- B1 lanthanum monosulfide: B3LYP (remark: without LO-TO splitting) highest phonon wavenumber at q = 0 (without LO–TO splitting) 246 1/cm
- neodymium zirconate (Nd2Zr2O7) in Fd-3m: PBE+D3 volume per atom 14 Å3/atom [experimental value: volume 13.86 Å³/atom (diffraction)]
- orthorhombic LaGaO3 in Pnma: r²SCAN+D4 volume per atom 12 Å3/atom [experimental value: volume 11.74 Å³/atom (diffraction)]
- cubic perovskite potassium niobium oxide: BEEF-vdW volume per atom 13 Å3/atom [experimental value: KNbO3 (P4mm): volume 12.98 Å³/atom (diffraction)]
- KPb2Cl5 in P21/c: r²SCAN+D4 (remark: it relaxed far from the starting structure) computed band gap E_g 4.1 eV [experimental value: band gap 4.79 eV (monoclinic)]
- cubic diamond (carbon): PET-MAD, Reuss's bound at 300 K, on a structure that the potential relaxed and DFT didn't B_0 402 GPa [experimental value: bulk modulus 443 GPa (diamond, 298 K)]
- Ta5Ge3 in I4/mcm: optB88-vdW ΔE_f -0.3 eV per atom
- NbRh3 in Pm-3m: OFR2 elastic constant C33 439 GPa, elastic constant C44 196 GPa, elastic constant C66 196 GPa
- CsYZnSe3 in Cmcm: PBE0 ΔE_f -1.6 eV per atom
- wurtzite InN in P63mc: BEEF-vdW ΔE_f 0.1 eV per atom [experimental value: formation enthalpy -4.1 kcal/mol (298.15 K)]
- rock salt calcium selenide: LDA computed smallest direct band-gap energy E_g,dir 2.72 eV [experimental value: smallest direct gap 4.9 eV]
- rubidium hexaiodotellurate (Rb2TeI6) in Fm-3m: r²SCAN+D4 ΔE_f -0.9 eV per atom